Calculated properties

compound; space group; method; volume [Å³/atom]; measured
HgAu2SnTe4; Pc; r2SCAN+rVV10; 32.7; -
BaAlPH2; Pnma; r2SCAN+rVV10; 22.6; -
Ba2Zn3Si2O9; R3; r2SCAN; 14.2; -
LiCaYF6; I41/a; r2SCAN; 12.7; -
KFeSi2O6; Fdd2; PBE; 16.5; -
RbRu2O5F; Cm; r2SCAN+rVV10; 16.0; -
BaMg2BeSe4; Ama2; HSEsol; 25.7; -
Na6Pb3P4S16; R3m; r2SCAN; 23.4; volume = 23.25 Å³/atom (293 K, diffraction)